Calculated properties

Ba2Ti2Fe2As4O (I4/mmm) (+2.4% biaxial strain in the (001) plane) was studied in DFT (PBE) (remark: doubtful), where its volume equals 20.4 Å^3/atom. Experimentally, unstrained Ba2Ti2Fe2As4O (I4/mmm) has a volume of 20.16 Å³/atom (298 K, diffraction).
SnHfSiO6 (P2) was studied in MACE-MPA-0 (machine-learned potential), where its volume equals 20.2 Å^3/atom.
Pb3ZrNb2O9 (Cmmm) was studied in DFT (PBEsol), where its volume equals 13.5 Å^3/atom.
SnTiO2Te (Pmm2) (5 GPa) was studied in PET-MAD-S 1.6 (machine-learned potential), where its volume equals 18.1 Å^3/atom.
Within DFT (PBEsol), potassium niobium oxide (Amm2) ((100) biaxial strain, ε = -2.25%) is found to have a volume of 12.4 Å^3/atom. In the lab, unstrained KNbO3 (Amm2) shows a volume of 12.94 Å³/atom (diffraction).
Within PET-OMAD-S (machine-learned potential), TaAl (R-3m) is found to have a volume of 16.8 Å^3/atom.
MnHg2Ga2 (Fmmm) was studied in DFT (PBEsol) (remark: not the ground state), where its volume equals 19.8 Å^3/atom.
Within DFT (PBE), molybdenum digermanide (Pnma) (+3% [001] uniaxial strain) is found to have a volume of 16.3 Å^3/atom. In the lab, unstrained MoGe2 (Pnma) shows a volume of 15.65 Å³/atom (diffraction).